Computed values

Within hybrid DFT (HSE06), Ca3MgTi4O12 (space group Pm) is found to have a volume of 10.9 Å³/atom.
SnGe4SSe4 (space group R3m) was studied in DFT (PBEsol), where its volume equals 22.3 Å³/atom.
Within MEAM (force field), Pd8Cu3 (space group C2/m) is found to have a volume of 13.7 Å³/atom.
Within LAK, MgIn2SiO6 (space group I4/m) is found to have a volume of 10.2 Å³/atom.
Within DFT (PBEsol), Ti6Ru4CuRh (space group I4/mmm) is found to have a volume of 14.1 Å³/atom.
WCo2Al (space group P4/mmm) was studied in MACE-MPA-0 (machine-learned potential), where its volume equals 12.3 Å³/atom.
TiRh2Co (space group C2/m) was studied in DFT (PBEsol), where its volume equals 12.9 Å³/atom.
Within PET-OMat-S (machine-learned potential), V2WPd12 (space group I4/m) is found to have a volume of 14.9 Å³/atom.
Within SevenNet-0 (machine-learned potential), RuNi4 (space group Immm) is found to have a volume of 11.5 Å³/atom.
Ca3InN3 (space group Cmcm) was studied in DFT (PBEsol), where its volume equals 16.7 Å³/atom.
HfTaV2S8 (space group P2/m) was studied in rev-vdW-DF2, where its volume equals 18.8 Å³/atom.
Zn4SeTe3 (space group Cm) was studied in BEEF-vdW, where its volume equals 28.7 Å³/atom.
Within r2SCAN+SOC, CaY2Au2AgIn3 (space group Imm2) is found to have a volume of 22.9 Å³/atom.
LaIrNi2 (space group R3m) was studied in DFT (PBEsol), where its volume equals 18.4 Å³/atom.
Within hybrid DFT (HSE06), Li2CaBr4 (space group C2/m) is found to have a volume of 29.5 Å³/atom.
Measurements on LuSF (R-3m) find a volume of 18.72 Å³/atom (diffraction). Within PET-OMat-S (machine-learned potential), LuSF (space group R-3m) is found to have a volume of 18.4 Å³/atom.
Within DFT (PBEsol), Ti3VRu2Si4 (space group Amm2) is found to have a volume of 14.1 Å³/atom.
HfSiC2 (space group Pmc21) was studied in PET-OMat-S (machine-learned potential), where its volume equals 12.8 Å³/atom.
Within SevenNet-l3i5 (machine-learned potential), MgAl2B6 (space group P6/mmm) is found to have a volume of 8.9 Å³/atom.
Experimentally, Er2Si2O7 (P21/c) has a volume of 12.69 Å³/atom (diffraction). Er2Si2O7 (space group C2/m) was studied in CHGNet 0.3.0+D3(BJ) (machine-learned potential), where its volume equals 12.9 Å³/atom.
Hf2ZrFe (space group Cmc21) was studied in SevenNet-0 (machine-learned potential), where its volume equals 19.7 Å³/atom.
Within DFT (r2SCAN), SrCaMg4Ag2 (space group Pmm2) is found to have a volume of 26.1 Å³/atom.
Within DFT (PBEsol), Ag2GeTe3 (space group Cc) is found to have a volume of 30.2 Å³/atom.
Within DFT (r2SCAN), Ba6Os2N6O (space group R-3) is found to have a volume of 21.8 Å³/atom.
CaCu3Si3GeO12 (space group R-3) was studied in r2SCAN+rVV10, where its volume equals 8.6 Å³/atom.
V3AsN (space group Cmcm) was studied in r2SCAN+D3(BJ)-ATM, where its volume equals 11.7 Å³/atom.
Within hybrid DFT (HSE06), W2AlInO8 (space group Cm) is found to have a volume of 10.8 Å³/atom.
NbMoB (space group P21/m) was studied in DFT (PBEsol), where its volume equals 12.6 Å³/atom.
CsKAu2 (space group P4/mmm) was studied in DFT (r2SCAN), where its volume equals 35.2 Å³/atom.
ScMo2AlIn3 (space group Fmm2) was studied in hybrid DFT (HSE06), where its volume equals 19.0 Å³/atom.
In3Al2P3Sb2 (space group Cm) was studied in DFT (PBEsol), where its volume equals 26.8 Å³/atom.
Ta2AlC MAX phase (space group P63/mmc) was studied in PET-OMat-S (machine-learned potential), where its volume equals 14.5 Å³/atom.